Simulation summary

formula, symmetry, case, method, result, experimental value
Fe3Ge, Fm-3m, +1.5% uniaxial strain along [111], PBEsol, DOS near EF (about ±0.2 eV) 0.766 states/eV per atom; avg. Fermi velocity vF 2.732 10⁵ m/s; near-EF spin polarization -22.19 %; max. atomic spin moment ms 2.530 μ_B; MAE per atom (> 0 for easy axis) -0.001 meV atom⁻¹; Ku -0.008 MJ/m³, "unstrained Fe3Ge (Pm-3m): ordered moment = 2.2 μB (for Fe, magnetization and Mossbauer spectroscopy)"
Mn6Bi2P, P-62m, -, LDA, DOS near EF (about ±0.2 eV) 1.133 states/eV per atom; near-EF spin polarization -43.68 %; max. atomic spin moment ms 3.209 μ_B, -
cubic Laves phase UAl2, -, "+2.4% uniaxial strain along [001], other dimensions held", PBEsol, DOS near EF (about ±0.2 eV) 1.806 states/eV per atom; near-EF spin polarization 40.92 %; max. atomic spin moment ms 2.048 μ_B; energy relative to the unstrained structure 6.649 meV atom⁻¹; σ_uniaxial (tensile > 0) 4.542 GPa, -
Li2AgAuSb4, P1, -, PBEsol, DOS near EF (about ±0.2 eV) 0.210 states/eV per atom, -